[PBE+D3(BJ)] Se (selenium) (P3_121), (0001) in-plane biaxial strain of +2%: average volume per atom = 25 A^3/atom [measured: unstrained Se (P3121): volume = 27.26 Å³/atom (diffraction)]
[DFT (PBE)] alpha-quartz silicon dioxide (P3_221), P = 3 GPa: average volume per atom = 12 A^3/atom [measured: SiO2 (P3121) at ambient pressure: volume = 12.58 Å³/atom (diffraction)]
[optB88-vdW] SnPtS3Se (P3m1), +1.6% biaxial strain in the (0001) plane, other dimensions held: elastic strain energy = 6.452 meV atom⁻¹, mean biaxial stress (tension positive) = 2.786 GPa
[r2SCAN meta-GGA] breithauptite (nickel antimonide), (0001) in-plane biaxial strain of +2% (remark: without LO-TO splitting): top zone-centre optical mode = 267 cm⁻¹
[DFT (PBEsol)] MoTe2 (molybdenum ditelluride), sheet: average in-plane Young's modulus of the sheet = 87.77 N/m
[DFT (PBEsol)] awaruite (FeNi3), (110) in-plane biaxial strain of +1.6%: mean density of states in a window of roughly ±0.2 eV centred on EF = 0.756 states/eV per atom, near-EF spin polarization = -60.11 %, highest spin magnetic moment among all atomic sites = 2.857 μB, elastic strain energy = 6.966 meV atom⁻¹, mean biaxial stress (tension positive) = 6.666 GPa [measured: unstrained FeNi3 (Pm-3m): ordered moment = 3 μB (for Fe, ordered alloy, approximate value, neutron scattering)]
[WC] TaNbLi2O6 (R-3): electron effective mass m* = 0.61 mₑ
[r2SCAN meta-GGA] Co3Ti3Ge2Si (P-6): mean density of states in a window of roughly ±0.2 eV centred on EF = 0.699 states/eV per atom
[r2SCAN meta-GGA] ZnAgScPr (P4mm): total magnetic moment per atom = 0.6 μB per atom
[DFT (PBE)] TiSnPb2O6 (Fm-3m): electron effective mass m* = 0.30 mₑ
[GW (G0W0 from PBE)] ZrSiO4 (zirconium orthosilicate) (Cmmm): calculated VBM–CBM gap = 3.1 eV [measured: ZrSiO4 (I41/amd): band gap = 7.1 eV (estimate from synchrotron-excited luminescence spectra)]
[HSE06@PBE] BiAlO3 (I4/mcm): calculated VBM–CBM gap = 2.7 eV
[DFT-LDA] Mn2Pd (P-3m1) (remark: not the ground state): mean density of states in a window of roughly ±0.2 eV centred on EF = 1.394 states/eV per atom, average vF = 2.437 10⁵ m/s, near-EF spin polarization = 16.61 %, highest spin magnetic moment among all atomic sites = 3.279 μB
[DFT (PBEsol)] LaN3O6 (R3m), -2.4% biaxial strain in the (0001) plane: average volume per atom = 13 A^3/atom
[Stillinger-Weber (force field)] Zn4Se2TeS (Fmm2): average volume per atom = 24 A^3/atom
[rev-vdW-DF2] SnBr4 (tin tetrabromide) (P2_1/c) (remark: doubtful): orientationally averaged effective hole mass (harmonic average) = 1.257 mₑ
[MEAM (force field)] PdCo3 (P-3m1), +3% uniaxial strain parallel to [0001]: average volume per atom = 12 A^3/atom
[DFT (PBEsol)] Zr4CAs4 (I4/mmm), P = 0.5 GPa: relative change in volume ΔV/V0 = -0.594 %
[GW (G0W0 from PBE)] ZnPbSSe (P3m1): calculated VBM–CBM gap = 1.4 eV
[r2SCAN meta-GGA] TiSrN2 (P-6m2): mean density of states in a window of roughly ±0.2 eV centred on EF = 0.164 states/eV per atom, average vF = 2.121 10⁵ m/s
[PBE+D3] NaCuO2 (sodium cuprate(III)) (Cmc2_1) (remark: doubtful: it includes the strain energy of another functional's geometry): total energy with respect to the Cmcm structure = 19.30 meV atom⁻¹
[PBE+D3] SnSiO4 (Cmmm), +2% biaxial strain in the (001) plane (remark: without LO-TO splitting): top zone-centre optical mode = 764 cm⁻¹
[DFT (PBEsol)] NiScInO4 (I4mm), in the LaScNiO4 lattice: total magnetic moment per atom = 0.1 μB per atom
[DFT (PBEsol)] ScNbO4 (scandium niobate) (P2_1), in the YNbO4 lattice: calculated Eg (direct) = 2.825 eV [measured: ScNbO4 (P2/c): optical gap = 4.8 eV (from a fit with excitons, not a Tauc plot, at room temperature, by diffuse reflectance, on a powder)]